Crystal & Space group & Case & Functional & Remark & Result & measured \\
\hline
In1 Se1 & - & ultrathin sheet, two layers, parallel, Se over Se & HSEsol & - & electron affinity χ 4.37 eV & - \\
Cs1 I3 V1 & P6₃/mmc & - & LDA+U & - & magnetic moment per atom 0.60 μB/atom & - \\
As1 Bi1 Cd4 Cl2 & P3m1 & 1 + 1 superlattice & RPBE & - & density of states within about 0.4 eV of the Fermi energy 0.172 states/eV per atom & - \\
FeBr2 & - & sheet, two layers, parallel, Br over Br & rev-vdW-DF2 & - & electron work function 5.41 eV & - \\
C1 Si3 Sn2 & Cm & - & LAK & doubtful: it includes the strain energy of another functional's geometry & enthalpy of formation 0.47 eV atom⁻¹ & - \\
Al1 As2 Ga1 In2 Sb2 & Pmm2 & 2 + 2 superlattice & PET-MAD-S 1.6 (machine-learned potential) & - & B_0 52 GPa & - \\
Cd4 Mg1 N4 Zn1 & P4/nmm & 2 + 2 superlattice & SevenNet-l3i5 (machine-learned potential) & - & B_0 84 GPa & - \\
S2 W1 & - & ultrathin sheet, two layers, turned 180°, S over S & PBE+D3(BJ) & - & computed bandgap 1.66 eV & - \\
KTaO3 & Pm-3m & - & DFT-PBE & - & V/N 13.0 Å^3/atom & volume = 12.69 Å³/atom (298 K, diffraction) \\
KAgTa2O6 & P4/mmm & 1 + 1 superlattice & DFT-PBE & - & V/N 12.9 Å^3/atom & - \\
Zn2SeS & P-4m2 & - & DFT-PBE & - & V/N 21.8 Å^3/atom & - \\
Hf1 S6 Se2 Sn2 Zr1 & P3m1 & 1 + 1 superlattice & SevenNet-l3i5+D3(BJ) (machine-learned potential) & - & B_0 36 GPa & - \\
PbSe & - & sheet, two layers, parallel, Pb over a hollow & DFT (LDA) & doubtful & ionization energy 6.05 eV & - \\
Ag2 Al1 Ga1 S4 & I-4 & - & PBE+D3 & doubtful: it includes the strain energy of another functional's geometry & enthalpy of formation -0.76 eV atom⁻¹ & - \\
Bi1 Ge1 S4 Sb1 & - & ultrathin sheet & HSE03 & - & computed smallest valence-to-conduction band gap at the same k-point 0.627 eV & - \\
Al1 As2 Ga2 In1 Sb2 & Pm & 3 + 3 superlattice & PET-OMAD-S (machine-learned potential) & - & V/N 26.9 Å^3/atom & - \\
Ga1 In1 S1 Se1 & - & ultrathin sheet, two layers, parallel, Se over a hollow & HSE06+D3(BJ) & - & computed bandgap 2.13 eV & - \\
Nb1 Ru4 Ta1 Ti2 & P4/mmm & 2 + 2 superlattice & MACE-MPA-0 (machine-learned potential) & - & V/N 15.2 Å^3/atom & - \\
PtS2 & - & sheet, two layers, turned 180°, S over S & DFT (LDA) & - & ionization energy 6.27 eV & - \\
zinc-blende AlAs & F-43m & - & DFT-PBEsol & - & V/N 22.9 Å^3/atom & volume = 22.67 Å³/atom (diffraction) \\
GeSSe & - & sheet, two layers, parallel, S over Se & PBE+D3(BJ) & doubtful & electron work function 5.50 eV & - \\
Ni4GeSi3 & Pm & - & DFT-PBEsol & - & density of states within about 0.4 eV of the Fermi energy 0.281 states/eV per atom & - \\
Ge2 In3 Mg3 & Pm & - & DFT (LDA) & - & density of states within about 0.4 eV of the Fermi energy 0.386 states/eV per atom & - \\
Se2 Sn1 & - & ultrathin sheet, two layers, parallel, Se over Se & HSE06@PBE & - & ionization energy 6.44 eV & - \\